Computed values

Formula & Symmetry & System & Functional & Remark & Result & experiment \\
\hline
rock-salt SrSe & Fm-3m & neutral Se vacancy, 32-atom cell, Se-rich & DFT-r2SCAN & - & energy of formation 5.2 eV & - \\
(11$\bar{2}$0) Al$_4$As$_2$PSb surface & P3m1 & 4.1 Å film & DFT-PBE & - & ionization potential (IP) 5.6 eV & - \\
NiO & Fm$\bar{3}$m & - & DFT-PBEsol & doubtful & density of states within about 0.2 eV of the Fermi energy 0.910 states/eV per atom; average Fermi velocity 4.231 10⁵ m/s & - \\
2H-CSi & P6$_3$mc & neutral silicon on the carbon site, under +1.5% of biaxial strain in the (0001) plane, 36-atom cell & DFT-HSE06 & - & computed widest band gap in the vicinity of the Fermi level 2.667 eV; computed HOMO-LUMO energy gap ΔE$_{HL}$ 2.667 eV & undoped CSi (2H, P63mc): band gap 3.3 eV \\
C$_2$N$_2$NbTa$_7$ & Pm & - & DFT-r2SCAN & - & ρ 14.34 g cm⁻³; average nearest-neighbor distance 2.171 angstrom; cell parameter a 4.899 angstrom; b-axis lattice constant 3.100 angstrom; unit-cell edge length c 10.76 angstrom; angle β between the conventional lattice vectors a and c 90.19 degrees & - \\
δ-TiH2 & Fm-3m & Fe substituting for Ti, 1 in 8 & WC & - & density of states within about 0.4 eV of the Fermi energy 0.436 states/eV per atom; spin polarization around the Fermi energy -21.88 %; total spin magnetic moment of the cell 1.454 μB; max. atomic spin moment m$_s$ 1.692 μB & - \\
(10$\bar{1}$0) STi surface & P6$_3$/mmc & 11.3 Å film & revPBE & - & vacuum work function 3.8 eV & - \\
(101) As$_2$Cu$_2$Sr surface & I4/mmm & 11.6 Å film & DFT-PBEsol & - & computed band gap E$_g$ 0.0 eV & bulk As2Cu2Sr (I4/mmm): band gap 0 eV (metallic, no gap) \\
SnGe4SiN8 & C2/m & neutral Si-on-Ge antisite (6-fold site), 28-atom cell, from the pure elements & SevenNet-0 (machine-learned potential) & - & energy of formation -2.0 eV & - \\
GaTe & R3m & - & PBE+D3(BJ) & - & cell parameter a 4.080 angstrom; unit-cell edge length c 24.80 angstrom; ρ 5.500 g cm⁻³; average nearest-neighbor distance 2.563 angstrom; mean layer spacing 8.266 angstrom & GaTe (monoclinic, C2/m): density 5.44 g/cm³ \\
rock-salt AgCl & Fm-3m & (001) surface, 10.9 Å film & HSE06@PBE & - & ionization potential (IP) 6.6 eV & AgCl (Fm-3m): ionisation energy 6 eV (photoemission threshold) \\
anduoite (As$_2$Ru) & - & neutral vacancy on the ruthenium sublattice, 24-atom cell & PBEsol0 & doubtful & computed widest band gap in the vicinity of the Fermi level 0.806 eV & undoped As2Ru (Pnnm): band gap 0.69 eV (powder, temperature-dependent resistivity) \\